{"compound": "NiAlGe", "space_group": "F-43m", "system": "+2.4% uniaxial strain along [110], other dimensions held", "method": "r²SCAN", "DOS near E_F (about ±0.2 eV) [states/eV per atom]": 0.336, "mean Fermi velocity ⟨v_F⟩ [10⁵ m/s]": 8.959, "total energy per atom referenced to zero strain [meV/atom]": 5.888, "uniaxial stress (+ tensile, − compressive) [GPa]": 5.080}
{"compound": "TiMo7", "space_group": "#229", "method": "r²SCAN-L", "DOS near E_F (about ±0.2 eV) [states/eV per atom]": 0.512}
{"compound": "Ru2CuAl", "space_group": "#123", "system": "lattice parameters set to Pt2CuAl values", "method": "r²SCAN", "DOS near E_F (about ±0.2 eV) [states/eV per atom]": 0.999, "mean Fermi velocity ⟨v_F⟩ [10⁵ m/s]": 3.549}
{"compound": "SrC6", "space_group": "R-3m", "method": "PBEsol", "DOS near E_F (about ±0.2 eV) [states/eV per atom]": 0.229, "modulus of rigidity (Hill average) [GPa]": 96.77, "Young's modulus (Voigt–Reuss–Hill average) [GPa]": 238.7, "elastic constant C11 [GPa]": 687.4, "elastic constant C12 [GPa]": 94.52, "elastic constant C13 [GPa]": 30.47}
{"compound": "ordered Sn0.5Ge0.25Si0.25", "space_group": "#42", "system": "(100) biaxial strain, ε = -0.5%", "method": "r²SCAN", "DOS near E_F (about ±0.2 eV) [states/eV per atom]": 0.071, "total energy per atom referenced to zero strain [meV/atom]": 0.498, "average in-plane stress (σ_xx + σ_yy)/2 (tensile > 0) [GPa]": -0.494}
{"compound": "ZrTa3Ga2", "space_group": "#42", "method": "r²SCAN", "DOS near E_F (about ±0.2 eV) [states/eV per atom]": 0.482, "polarization-averaged intraband plasma energy [eV]": 3.591, "mean ρ_0 × λ over crystal directions [10⁻¹⁶ Ω m²]": 16.31}
{"compound": "Ca4CoCuAg2N2", "space_group": "#139", "method": "LDA", "DOS near E_F (about ±0.2 eV) [states/eV per atom]": 0.541, "spin polarization ratio near the Fermi energy [%]": -16.51, "maximum local spin moment [μ_B]": 0.868}
{"compound": "orthorhombic PtSi", "system": "+1% axial strain in the [001] direction", "method": "r²SCAN+SOC", "DOS near E_F (about ±0.2 eV) [states/eV per atom]": 0.239, "total energy per atom referenced to zero strain [meV/atom]": 1.022, "uniaxial stress (+ tensile, − compressive) [GPa]": 2.056}
{"compound": "ZrTiNi2Ge4", "space_group": "P4mm", "method": "SCAN+rVV10", "DOS near E_F (about ±0.2 eV) [states/eV per atom]": 0.667}
{"compound": "VNi6Bi", "space_group": "#123", "system": "(001) biaxial strain, ε = -2%", "method": "LDA", "remark": "doubtful: the average over energy may be far from the value at the Fermi level itself, and can even change the other way", "DOS near E_F (about ±0.2 eV) [states/eV per atom]": 0.793}
{"compound": "ZrMoS3Te", "space_group": "#156", "method": "LDA", "DOS near E_F (about ±0.2 eV) [states/eV per atom]": 0.734, "maximum local spin moment [μ_B]": 0.001}
{"compound": "BaAu2Ga2", "space_group": "#139", "method": "LDA", "DOS near E_F (about ±0.2 eV) [states/eV per atom]": 0.564}
{"compound": "MnCo2AuN", "space_group": "#123", "system": "lattice parameters set to MnCo2CuN values", "method": "PBEsol+SOC", "DOS near E_F (about ±0.2 eV) [states/eV per atom]": 0.897, "maximum local spin moment [μ_B]": 3.046, "maximum absolute local orbital moment [μ_B]": 0.051}
{"compound": "In2GaAs2Sb", "space_group": "#164", "system": "[0001], [1-100] shear strain component = +2.25%", "method": "r²SCAN+SOC", "DOS near E_F (about ±0.2 eV) [states/eV per atom]": 0.426, "total energy per atom referenced to zero strain [meV/atom]": 1.298, "shear stress [GPa]": 0.833}
{"compound": "Ca3MgCu2", "space_group": "#123", "system": "(100) biaxial strain, ε = -0.5%", "method": "LDA", "DOS near E_F (about ±0.2 eV) [states/eV per atom]": 0.809, "total energy per atom referenced to zero strain [meV/atom]": 0.242, "average in-plane stress (σ_xx + σ_yy)/2 (tensile > 0) [GPa]": -0.329}
{"compound": "EuMgZnAl", "space_group": "#216", "system": "pressurized to 1.5 GPa", "method": "PBEsol", "DOS near E_F (about ±0.2 eV) [states/eV per atom]": 0.801, "mean Fermi velocity ⟨v_F⟩ [10⁵ m/s]": 3.378, "spin polarization ratio near the Fermi energy [%]": 54.53, "maximum local spin moment [μ_B]": 6.477}
{"compound": "Nb4AsP3", "space_group": "C2", "system": "-0.75% biaxial strain in the (001) plane", "method": "PBEsol", "DOS near E_F (about ±0.2 eV) [states/eV per atom]": 0.111, "total energy per atom referenced to zero strain [meV/atom]": 2.545, "average in-plane stress (σ_xx + σ_yy)/2 (tensile > 0) [GPa]": -3.500}
{"compound": "TiCuAl6", "space_group": "#225", "method": "HSE06", "DOS near E_F (about ±0.2 eV) [states/eV per atom]": 0.246, "modulus of rigidity (Hill average) [GPa]": 62.88, "Young's modulus (Voigt–Reuss–Hill average) [GPa]": 157.6, "elastic constant C11 [GPa]": 170.3, "elastic constant C12 [GPa]": 74.80, "elastic constant C44 [GPa]": 75.58}
{"compound": "HfNbF6", "space_group": "#225", "method": "LDA+U", "remark": "doubtful: a missing or small moment may come from starting with too little spin, or none", "DOS near E_F (about ±0.2 eV) [states/eV per atom]": 1.263}
{"compound": "TiNbS3Se", "space_group": "Cm", "method": "r²SCAN+rVV10", "DOS near E_F (about ±0.2 eV) [states/eV per atom]": 0.430}
{"compound": "Ga4BP4Sb", "space_group": "#160", "system": "pressurized to 9 GPa", "method": "LDA", "DOS near E_F (about ±0.2 eV) [states/eV per atom]": 0.113}
{"compound": "fcc Ir", "method": "vdW-DF-cx", "DOS near E_F (about ±0.2 eV) [states/eV per atom]": 0.927, "mean Fermi velocity ⟨v_F⟩ [10⁵ m/s]": 7.803, "polarization-averaged intraband plasma energy [eV]": 10.58, "mean ρ_0 × λ over crystal directions [10⁻¹⁶ Ω m²]": 3.708, "measured": "Ir (Fm-3m): product of resistivity and mean free path = 3.8 10⁻¹⁶ Ω m² (film, 295 K, by Fuchs' model, Fuchs-Sondheimer fit of resistivity against thickness)"}
{"compound": "AuPbBi", "space_group": "#156", "system": "lattice parameters set to AuSnBi values", "method": "v2-sregTM", "DOS near E_F (about ±0.2 eV) [states/eV per atom]": 0.468, "mean Fermi velocity ⟨v_F⟩ [10⁵ m/s]": 10.83}
{"compound": "NbRu2Cu", "space_group": "#123", "method": "HSE06", "DOS near E_F (about ±0.2 eV) [states/eV per atom]": 0.620, "mean Fermi velocity ⟨v_F⟩ [10⁵ m/s]": 4.754}